Within r2SCAN+D3(BJ), ordered Hf0.5Zr0.5Se1.75Te0.25 (Cm) (ε_[001] = +1%, uniaxial) is found to have a ΔE vs. the undeformed cell of 0.863 meV/atom and a σ (uniaxial, tension positive) of 1.060 GPa.
plutonium monosulfide (P6_3/mmc) (starting from the NiAs-type structure) was studied in SevenNet-0 (machine-learned potential) (remark: doubtful: it relaxed to a cell whose proportions differ from the given one's by over 8%), where its heat of formation equals -1.76 eV per atom. When PuS (Fm-3m) is measured, the formation enthalpy is -105 kcal/mol (298 K).
RhCu5 (R32) was studied in DFT-PBEsol, where its mean atomic volume equals 11.8 Å^3/atom.
Within DFT-r2SCAN, SrAg2S2 (I4/mmm) (remark: without LO-TO splitting) is found to have a highest phonon wavenumber at q = 0 (without LO–TO splitting) of 274 cm-1.
ordered Ba0.5Sr0.5Ge2 (P2/m) was studied in SevenNet-0 (machine-learned potential), where its heat of formation equals -0.54 eV per atom.
Within DFT-r2SCAN, ordered HfMo0.5W0.5O5 (Pm) (biaxially strained by +0.5% in the (001) plane) (remark: doubtful) is found to have a hole eff. mass (directional harmonic avg.) of 2.818 m0.
CeIrAl4Si2 (P4/mmm) was studied in PBEsol+SOC, where its maximum site-projected spin moment equals 0.136 μB and its maximum magnitude of the site-projected orbital moment equals 0.122 μB. As measured, CeIrAl4Si2 (P4/mmm) has an ordered moment of 1.41 μB (for Ce, at 3.2 K, by neutron diffraction, on a powder).
Within PBEsol+DMFT, FePt6In (P4/mmm) is found to have a theoretical E_g of 0.00 eV.
RuCu3Al6 (P3m1) (+3.6% shear strain between [1-100] and [0001]) was studied in optB88-vdW, where its electronic density of states near the Fermi level (within about 0.2 eV) equals 0.204 states/eV per atom.
Within DFT-r2SCAN, Nb12MoW3 (I4/mmm) (+1% biaxial strain in the (001) plane) is found to have a lattice parameter a of 9.322 angstrom, a unit-cell edge length c of 6.432 angstrom, a theoretical density of 10.47 g/cm3, a ⟨d_NN⟩ of 2.828 angstrom, a shortest center-to-vertex distance in the Mo coordination polyhedron of 2.827 angstrom and a longest center-to-vertex distance in the Mo coordination polyhedron of 2.827 angstrom.
Within DFT-PBEsol, GdCuSTe (R-3m) (ε_[0001] = +0.5%, uniaxial) is found to have a lattice parameter a of 4.371 angstrom, a unit-cell edge length c of 33.51 angstrom, a theoretical density of 6.836 g/cm3, a ⟨d_NN⟩ of 2.645 angstrom, a shortest center-to-vertex distance in the S coordination polyhedron of 2.658 angstrom and a longest center-to-vertex distance in the S coordination polyhedron of 2.827 angstrom.
Within r2SCAN+rVV10, titanium disulfide (P6_3mc) (remark: doubtful: the gap is so narrow that the bands may be inverted) is found to have an electron band mass of 0.80 m0. In the lab, TiS2 (C6 (CdI2 type), P-3m1) shows an electron mass of 1.5 m_e (9e+20 carriers per cm³, 298 K, n-type, slightly Ti-rich).
Within WC, CuMnO2 (P-1) (+1% uniaxial strain along [100]) is found to have a magnetization M of 0.00 μB/atom.
urea (CH4N2O) (P-42_1m) was studied in TASK, where its hole eff. mass (directional harmonic avg.) equals 5.605 m0.
La4FeCuCo2Ge8 (Cm) (biaxially strained by -3% in the (001) plane) was studied in DFT-PBEsol, where its electronic density of states near the Fermi level (within about 0.4 eV) equals 0.553 states/eV per atom, its ΔE vs. the undeformed cell equals 17.86 meV/atom and its mean in-plane stress (negative in compression) equals -5.309 GPa.
Pt7Cu (Fm-3m) (ε_[111] = +2%, uniaxial) was studied in MEAM (force field), where its ΔE vs. the undeformed cell equals 3.609 meV/atom and its σ (uniaxial, tension positive) equals 3.871 GPa.
SnGaF5 (Immm) was studied in SevenNet-l3i5 (machine-learned potential), where its mean atomic volume equals 16.3 Å^3/atom.
Within MACE-MPA-0 (machine-learned potential), BaNa2SiS3Se (P1) is found to have a G_VRH of 13.92 GPa, a Young's modulus (Voigt–Reuss–Hill average) of 35.65 GPa, a Poisson's ratio (Voigt–Reuss–Hill average) of 0.280, a longitudinal wave speed c_L in a polycrystal of 3.839 km/s, a shear sound speed (polycrystalline) of 2.121 km/s and an elastic Debye temperature θ_D of 237.7 K.
Within DFT-PBEsol, MnFe2Pt2Ni5 (P4/mmm) is found to have a magnetization M of 1.17 μB/atom.
Within r2SCAN+rVV10, Ca2NiAu3Ga4 (P-4m2) ((100)-plane biaxial strain: +3.6%, cell clamped out of plane) (remark: doubtful) is found to have a ΔE vs. the undeformed cell of 30.27 meV/atom.
Fe5Ni6Al (Immm) was studied in DFT-r2SCAN, where its electronic density of states near the Fermi level (within about 0.4 eV) equals 0.583 states/eV per atom, its spin polarisation near the Fermi level equals -50.49 % and its maximum site-projected spin moment equals 3.032 μB.
Within MACE-MPA-0 (machine-learned potential), SrMg5Pb2O (Cm) (remark: without LO-TO splitting) is found to have a highest phonon wavenumber at q = 0 (without LO–TO splitting) of 298 cm-1.
Within DFT-HSE06, ordered NbS0.5Se0.5Te (P3m1) (ordering with P3m1 symmetry, 10% of pairs unlike) (remark: doubtful: it includes the strain energy of another functional's geometry) is found to have a heat of formation of -0.79 eV per atom.
Within DFT (LDA), CaMg2Hf9C3 (P-3m1) is found to have an electronic density of states near the Fermi level (within about 0.4 eV) of 0.698 states/eV per atom.
Within rev-vdW-DF2, ordered GaSe0.75S0.25 (P6_3mc) (pressurized to 3 GPa) is found to have a theoretical E_g of 0.87 eV.
Within SevenNet-l3i5 (machine-learned potential), ScAg2O4 (I4_1/a) is found to have a G_VRH of 29.56 GPa, a Young's modulus (Voigt–Reuss–Hill average) of 82.66 GPa, a c11 of 219.8 GPa, a c12 of 111.7 GPa, a c13 of 91.20 GPa and a c33 of 195.0 GPa.
Pb3SnS3Te (Amm2) was studied in PET-OMAD-S (machine-learned potential), where its mean atomic volume equals 27.1 Å^3/atom.
Within DFT-r2SCAN, cadmium indate (P-42m) is found to have a c33 of 85.09 GPa, a c44 of 29.23 GPa and a Poisson's ratio (Voigt–Reuss–Hill average) of 0.382.
Within PET-OMat-S (machine-learned potential), Nb3B4 (Immm) (biaxially strained by +1% in the (100) plane) is found to have a ΔE vs. the undeformed cell of 3.383 meV/atom and a mean in-plane stress (negative in compression) of 5.069 GPa.
Within PET-MAD-S 1.6+D3(BJ) (machine-learned potential), CaMgSn2P4 (I-4) (remark: without LO-TO splitting) is found to have a highest phonon wavenumber at q = 0 (without LO–TO splitting) of 354 cm-1.
Within DFT-HSE06, ordered Ga0.2Al0.8P (I-4m2) is found to have a heat of formation of -0.68 eV per atom.
Hf5Ga3 (P4/mmm) was studied in DFT-PBEsol, where its heat of formation equals -0.35 eV per atom. Experiment gives Hf5Ga3 (P63/mcm) a formation enthalpy of -360 kJ/mol (give or take 0.022, by direct synthesis calorimetry).